Simulation summary

half-Heusler ScNiSb (F-43m), +0.75% (001) biaxial strain by PET-OMAD-S+D3(BJ) (machine-learned potential) -> cell volume per atom 18 Å³/atom
HfRuNiSi2 (I-4m2) by PBEsol -> cell volume per atom 14 Å³/atom
Nb2C (P-3m1) by LDA -> cell volume per atom 14 Å³/atom
BeZnSeTe (R3m), -1% (0001) biaxial strain by PET-MAD-S 1.6 (machine-learned potential) -> cell volume per atom 22 Å³/atom
ZB GaAs, +1.2% [110] uniaxial strain by PBEsol -> cell volume per atom 23 Å³/atom [measured: unstrained GaAs (F-43m): volume 22.59 Å³/atom (diffraction)]
CdAg (Pm-3m) by LAK -> cell volume per atom 21 Å³/atom [measured: volume 18.46 Å³/atom (diffraction)]
Ru3Rh (Pm-3m) by optB86b-vdW -> cell volume per atom 14 Å³/atom
ZB InP by PBE -> cell volume per atom 26 Å³/atom [measured: volume 25.41 Å³/atom (diffraction)]
D022 TaAl3 (I4/mmm) by PBE -> cell volume per atom 16 Å³/atom [measured: volume 15.75 Å³/atom (293 K, diffraction)]
AlB2-type ScB2 (P6/mmm) by WC -> cell volume per atom 10 Å³/atom [measured: volume 10.08 Å³/atom (diffraction)]
ScGaN2 (P3m1) by PET-OMAD-S (machine-learned potential) -> cell volume per atom 13 Å³/atom
ReC2 (P6_3/mmc) by LDA -> cell volume per atom 9 Å³/atom
Mg8SiGe3 (Pm-3m) by PET-OMAD-S (machine-learned potential) -> cell volume per atom 21 Å³/atom
fluorite CaF2, -0.5% (001) biaxial strain by PBE -> cell volume per atom 14 Å³/atom [measured: unstrained CaF2 (Fm-3m): volume 13.59 Å³/atom (diffraction)]
antifluorite K2Se by PBE -> cell volume per atom 39 Å³/atom [measured: volume 37.69 Å³/atom (diffraction)]
CaCN2 (R-3m), pressure: 8 GPa by PBEsol -> cell volume per atom 13 Å³/atom [measured: CaCN2 (R-3m) at ambient pressure: volume 14.54 Å³/atom (diffraction)]
cubic VFeSb, pressure: 2 GPa by PET-MAD-S 1.6 (machine-learned potential) -> cell volume per atom 16 Å³/atom
zinc-blende AlAs (F-43m) by r2SCAN+D3(BJ) -> cell volume per atom 23 Å³/atom [measured: volume 22.67 Å³/atom (diffraction)]
zinc blende ZnS (F-43m) by LDA -> cell volume per atom 18 Å³/atom [measured: volume 19.84 Å³/atom (diffraction)]
cubic BAs (F-43m), +0.75% biaxial strain in the (001) plane by PET-OMAD-S (machine-learned potential) -> cell volume per atom 14 Å³/atom [measured: unstrained BAs (F-43m): volume 13.63 Å³/atom (diffraction)]
TiWAl6 (Cmmm) by PW91 -> cell volume per atom 15 Å³/atom
GaAl3N4 (P3m1) by PBEsol -> cell volume per atom 11 Å³/atom
Li3Au (Fm-3m) by SCAN -> cell volume per atom 15 Å³/atom [measured: volume 15.64 Å³/atom (diffraction)]
Al2PSb (P-4m2), pressure: 1 GPa by PBE -> cell volume per atom 25 Å³/atom